DFT results

Experimentally, LaZnSbO (P4/nmm) has a = 4.226, c = 9.538 Å (powder, 293 K, X-ray diffraction). When tetragonal LaZnSbO [P4/nmm] is calculated with PBE, the density is 6.529 g/cm³, the mean distance to the nearest neighbour is 2.580 Å, the lattice constant a is 4.246 Å, the lattice constant c is 9.649 Å and the mean distance from the Sb site to its 4 nearest neighbours is 2.744 Å.
Experiment gives Ta0.5Hf0.5C (alloy, rock salt, Fm-3m) a density of 13.6 g/cm³ (X-ray diffraction). When monoclinic HfTaC2 [C2/m] (ordered variant in P4/mmm) is calculated with r²SCAN, the density is 13.59 g/cm³ and the mean distance to the nearest neighbour is 2.267 Å.